Calculated properties

Sn5Si2C [P3m1] by PBEsol => mean atomic volume 26.0 Å³/atom
NbMo2ReS8 [P-6m2], -0.8% biaxial strain in the (0001) plane by PBE+D3(BJ) => mean atomic volume 17.3 Å³/atom
WTaS2Se2 [P-6m2], +3.38% shear strain between [11-20] and [0001] by PBE+D3(BJ) => DOS near E_F (about ±0.2 eV) 0.449 states/eV per atom, total energy per atom referenced to zero strain 1.079 meV atom⁻¹, shear stress τ 0.495 GPa
hexagonal HfSiC₂ [P6₃mc, No. 186] by MACE-MPA-0 (machine-learned potential) (remark: doubtful: it relaxed to a cell whose proportions differ from the given one's by over 8%; without LO-TO splitting) => ω_max(Γ) 684 1/cm
rhombohedral Sr₂BN₂Br [R-3m, No. 166], (0001) biaxial strain, ε = -1% by PBEsol => conduction-band effective mass 0.37 m₀
manganese(II) chloride, nanosheet, constrained to the CoCl₂ lattice by r2SCAN => ionisation energy 6.71 eV
orthorhombic CuSn₄ [Ccce, No. 68] by PBE => cell length a 6.409 Å, unit-cell parameter b 12.05 Å, cell length c 6.396 Å, density 7.239 g/cm3, mean nearest-neighbour (NN) spacing 2.806 Å
rhombohedral ordered Sn₀.₅Si₀.₅O₂ [R-3m, No. 166], 8 GPa by rigid-ion Morse (force field) => mean atomic volume 20.6 Å³/atom
zincblende tin monosulfide by LDA => mean atomic volume 32.0 Å³/atom [measured: SnS (Pnma): volume = 24.31 Å³/atom (diffraction)]
TiTaHfCo9 [P4mm] by SevenNet-0 (machine-learned potential) => formation energy per atom -0.26 eV per atom
alpha-lanthanum, P63/mmc starting geometry by r2SCAN (remark: doubtful) => avg. Fermi velocity v_F 2.572 10⁵ m/s
tetragonal ordered In₀.₈Al₀.₂As [I-4, No. 82] by SevenNet-0 (machine-learned potential) (remark: without LO-TO splitting) => ω_max(Γ) 286 1/cm
rhombohedral nickel stannate [R-3, No. 148] by PBE => directional harmonic mean hole mass ⟨1/m_h*⟩⁻¹ 5.368 m₀, largest local spin magnetic moment μ_spin 1.560 Bohr magnetons
monoclinic SbTaS₄ [Cm, No. 8] by r2SCAN+rVV10 (remark: doubtful: it includes the strain energy of another functional's geometry) => formation energy per atom -0.63 eV per atom
diamond cubic tin by PBE => DOS near E_F (about ±0.2 eV) 0.083 states/eV per atom, arithmetic mean of the Voigt and Reuss shear moduli 20.41 GPa, isotropic Young's modulus in the Voigt–Reuss–Hill (VRH) scheme 51.62 GPa, C11 55.73 GPa, C12 26.93 GPa, C44 25.78 GPa [measured: C11 = 69 GPa (inelastic neutron scattering), C12 = 29.3 GPa (gray tin, 300 K), C44 = 36 GPa (gray tin (α), single crystal); Sn (tetragonal, I41/amd): Young's modulus = 49.9 GPa; Sn (β, I41/amd): shear modulus = 18.4 GPa (293 K)]
tetragonal ordered Cd₀.₅Zn₀.₅Te [P-4m2, No. 115] by GW (G0W0@PBE) => theoretical minimum direct band gap 1.694 eV